omega-phase titanium | MACE-MPA-0 (machine-learned potential) | cell volume per atom 17.0 Å3/atom [experiment: Ti (P63/mmc): volume = 17.66 Å³/atom (diffraction)]
HgIn (space group R-3m), Zn substituting for In, 25% Zn | PBE | DOS near E_F (about ±0.4 eV) 0.426 states/eV per atom
Sc6InAlC2 (space group P4/mmm), W substituting for Sc (site 3 of 3), 1 in 18 | PBEsol | substitutional energy 1.65 eV
SrSi2 (space group P4332) | WC | cell volume per atom 23.1 Å3/atom [experiment: volume = 23.26 Å³/atom (diffraction)]
Fe₂Co (space group Fmmm) | PW91 | DOS near E_F (about ±0.2 eV) 0.678 states/eV per atom | average electron speed at the Fermi level 3.854 10⁵ m/s | degree of spin polarisation around E_F -35.07 % | highest spin moment of any atom 2.558 Bohr magnetons
α-quartz SiO2 (space group P3121) | PBEsol | calculated bandgap energy 5.61 eV [experiment: band gap = 9.0 eV (quartz, approximate)]
Sc₂InAlN₄ (space group C2/m) | PBEsol (remark: doubtful) | average electron effective mass 0.59 m_0
TiWO₅(100) slab (space group Pmn2₁), thickness t = 3.8 Å | MACE-MPA-0 (machine-learned potential) | surface formation energy 0.43 J/m²
Al₂PAs(11-20) slab (space group R3m), thickness t = 9.9 Å | PBE+D3(BJ) | electron affinity (EA) 4.65 eV
SnSi₅ (space group P2₁/m) | PET-MAD-S 1.6 (machine-learned potential) | cell volume per atom 22.3 Å3/atom
MoReS₂Se₂ (space group Cm) | PBE+D3(BJ) | a-axis lattice constant 12.48 Å | lattice parameter b 3.167 Å | length of lattice vector c 5.549 Å | ρ 7.724 g cm⁻³ | mean NN distance 2.426 Å | β (conventional cell) 98.67 °
Hf2TiS3Se3 (space group P3m1), As substituting for S (site 3 of 3), 16.7% As | PBE+D3(BJ) | a-axis lattice constant 3.590 Å | length of lattice vector c 17.50 Å | mean distance between the dopant and its 3 nearest neighbours 2.576 Å | change in average atomic volume 0.086 %
In3Al2AsSb4 (space group R3m) | PBEsol | a-axis lattice constant 4.443 Å | length of lattice vector c 54.59 Å | ρ 5.127 g cm⁻³ | mean NN distance 2.693 Å | minimum nearest-neighbour distance 2.638 Å
AuAg(10-11) slab (space group R-3m), thickness t = 5.0 Å | PBE | DOS near E_F (about ±0.2 eV) 0.292 states/eV per atom
Pb₃CdTe₄ (space group R-3m), neutral Te self-interstitial (Teᵢ), 32-atom simulation cell, with respect to the elemental phases | PBEsol (remark: doubtful) | E_f 2.17 eV
Ga₂AlP₂As(010) slab (space group Cm), thickness t = 3.9 Å | PBEsol | ionisation energy 5.60 eV
GdTh₂Fe₉ (space group R3m) | r2SCAN (remark: doubtful: it includes the strain energy of another functional's geometry) | E_form 0.10 eV atom⁻¹
GeSi2 (space group P-3m1), Ga substituting for Ge, under +1% of biaxial strain in the (0001) plane ({111} on the underlying cubic axes), 1 in 8 | PBE (remark: doubtful: the cell isn't fully relaxed) | calculated largest eigenvalue gap in the neighborhood of the Fermi level 0.507 eV | calculated energy gap between occupied and unoccupied states 0.000 eV
Ge₃C (space group P3m1) | PBEsol (remark: without LO-TO splitting) | highest optical phonon frequency at Γ 657 cm^-1
HfSSe (space group P6₃mc) | PBE+D3(BJ) | a-axis lattice constant 3.571 Å | length of lattice vector c 12.35 Å | ρ 7.047 g cm⁻³ | mean NN distance 2.600 Å | mean layer spacing 6.176 Å
FeNiB2, (010) film, about 7 Å thick (on the ordered crystal's own axes) | PBE+rVV10L | workfunction 4.78 eV
Ga5P2As3 (space group Cm), neutral P vacancy, 30-atom cell | r2SCAN | mean radial shift ⟨Δr⟩ of the defect's first neighbours (negative if inward) -0.171 Å | largest host-atom relaxation distance 0.584 Å
HfTiSi₄(010) slab (space group Amm2), thickness t = 7.2 Å | PBEsol | workfunction 4.54 eV
beta-zirconium monosilicide, neutral H interstitial (Hᵢ), supercell of 24 atoms | PBEsol (remark: doubtful: the average over energy may be far from the value at the Fermi level itself, and can even change the other way) | DOS near E_F (about ±0.4 eV) 0.341 states/eV per atom
Hf4Se3S5 (space group Cm), sheet, 2 layers | HSE06@PBE | calculated E_g (direct) 1.487 eV
GaAl2PAs2 (space group Pm) | PBE | a-axis lattice constant 6.928 Å | lattice parameter b 4.004 Å | length of lattice vector c 9.800 Å
In₂GaAl₃Sb₅As (space group Cm) | r2SCAN | directionally averaged hole effective mass (harmonic mean) 0.122 m_0 | E_mix (ref. In₂GaAl₃Sb₆ and In₂GaAl₃As₆, both Cm) 7.477 meV per atom
NaSbTe₂(11-20) slab (space group R-3m), thickness t = 6.5 Å | LDA (remark: doubtful: it includes the strain energy of another functional's geometry) | surface formation energy 0.57 J/m²
protactinium diantimonide (PaSb₂), (100)-oriented slab, approx. thickness 9 Å, P instead of the outermost Sb | PBEsol (remark: doubtful: the gap is so narrow that the bands may be crossed or inverted) | calculated bandgap energy 0.11 eV
InGa₂AlP₄(010) slab (space group Cm), thickness t = 5.9 Å | HSE06@PBE | calculated E_g (direct) 1.902 eV
W2S3Se (space group Pm) | PBE+D3(BJ) | cell volume per atom 18.0 Å3/atom
Au₂Ag₇In₃ (space group Amm2) | PET-MAD-S 1.6 (machine-learned potential) | VRH shear modulus G 19.43 GPa | Hill-averaged Young's modulus 53.62 GPa | largest normal-mode wavenumber at the simulation cell's Brillouin-zone center 159.3 cm^-1 | Poisson's ratio ν_H in the Hill approximation 0.380 | longitudinal acoustic velocity (polycrystalline average) 3.029 km/s | shear sound speed (polycrystalline) 1.333 km/s